{"compound": "zinc-blende BN", "system": "-1% uniaxial strain along [001]", "method": "HSE06", "calculated minimum direct band gap [eV]": 10.42, "measured": "BN (hexagonal (layered), P63/mmc): smallest direct gap 6.42 eV (film, 300 K, photocurrent excitation spectroscopy)"}
{"compound": "Ca2AlBiO6", "space_group": "I4/m", "method": "PBEsol", "calculated minimum direct band gap [eV]": 1.492}